[DFT-HSE06] MoZrSnSe6 (R3) (remark: doubtful: the gap is so narrow that the bands may be inverted): hole mass (harmonic mean over directions) = 0.976 m_e
[DFT-HSE06] KAsS2 (P-3m1): elastic constant C13 = 26.19 GPa, elastic constant C33 = 96.87 GPa, elastic constant C44 = 26.36 GPa, Poisson's ratio (Hill average) = 0.244, longitudinal speed of sound in a polycrystal = 5.263 km/s, transverse speed of sound in a polycrystal = 3.061 km/s
[DFT (LDA)] LiNbOsPb (F-43m): calculated smallest direct gap = 1.262 eV
[DFT-HSE06] BaSr2FeO5 (Immm): calculated band gap = 0.00 eV
[TM] ordered Zn0.25Cd0.75S0.25Te0.75 (R3m): mean electron effective mass = 0.10 electron masses
[DFT-HSE06] AuNiO2 (P6_3/mmc), on the lattice of AuRhO2 (remark: without LO-TO splitting): highest zone-center phonon frequency = 554 cm⁻¹
[HSE03+SOC] ordered CaHf0.5Zr0.5Sb0.5P1.5 (Pm), -0.5% biaxial strain in the (001) plane: calculated band gap = 0.00 eV
[SevenNet-l3i5 (machine-learned potential)] Rh4Sn3Pb5 (P-43m) (remark: without LO-TO splitting): highest zone-center phonon frequency = 125 cm⁻¹
[DFT (LDA)] K2MgGeSe4 (I-42m), +2.4% biaxial strain in the (110) plane: energy relative to the unstrained cell = 5.521 meV/atom, mean in-plane stress, positive in tension = 1.394 GPa
[DFT-PBEsol] KRhSe2 (P-3m1) (remark: without LO-TO splitting): highest zone-center phonon frequency = 240 cm⁻¹
[PET-OMat-S (machine-learned potential)] Ca2CoPt3 (C2/m): volume = 18.0 Å³ per atom
[HSE06+D3(BJ)] 1T-niobium ditelluride (remark: without LO-TO splitting): highest zone-center phonon frequency = 283 cm⁻¹ [measured: NbTe2 (monoclinic distorted 1T, C2/m): highest zone-centre phonon 254.1 cm⁻¹ (Raman spectroscopy)]
[DFT-HSE06] NaAlGe (F-43m): calculated smallest direct gap = 0.869 eV
[DFT-r2SCAN] CaCu2GeSi (I4mm): resistivity from phonons at 300 K (in the basal plane) = 10.79 μΩ cm, resistivity from phonons at 300 K (along c) = 7.101 μΩ cm, electron-phonon coupling constant λ = 0.284, electrons' mean free path at 300 K = 13.83 nm
[DFT-HSE06] CsKLiInCl6 (P3m1): calculated band gap = 5.00 eV
[optB86b-vdW] Mg2SbN (R-3m), on the lattice of Mg2BiN: density of states within about 0.2 eV of the Fermi level = 0.136 states/eV per atom
[DFT-HSE06] orthorhombic cadmium stannate, +2.4% biaxial strain in the (100) plane, other dimensions held: mean distance to the nearest neighbour = 2.135 Å, shortest distance from Cd to its first shell of neighbours = 2.255 Å, longest distance from Cd to its first shell of neighbours = 2.592 Å
[r²SCAN+D3(BJ)] ordered Sb2S1.5Se0.5Te (R3m), +1.8% shear strain between [11-20] and [1-100]: lowest optical phonon at the zone centre (negative if imaginary) = 12.42 cm⁻¹
[AM05] TiV2N (P4/nmm): calculated band gap = 0.00 eV
[DFT-r2SCAN] ZrNbTa2Ge2 (P4mm): volume = 17.9 Å³ per atom
[DFT-r2SCAN] Bi2Sb4O8S (P-1) (remark: without LO-TO splitting): highest zone-center phonon frequency = 706 cm⁻¹
[DFT-HSE06] In3Al3PSb5 (P3m1) (remark: doubtful: the gap is so narrow that the bands may be inverted): mean electron effective mass = 0.08 electron masses
[DFT-r2SCAN] Zn3Se2Te (Imm2): volume = 24.6 Å³ per atom
[DFT-PBEsol] ordered Cd0.5Zn0.5S0.75Se0.25 (R3m): hole mass (harmonic mean over directions) = 0.290 m_e, shear modulus (Hill average) = 22.69 GPa, Young's modulus (Hill average) = 61.00 GPa, elastic constant C11 = 99.32 GPa, elastic constant C12 = 47.62 GPa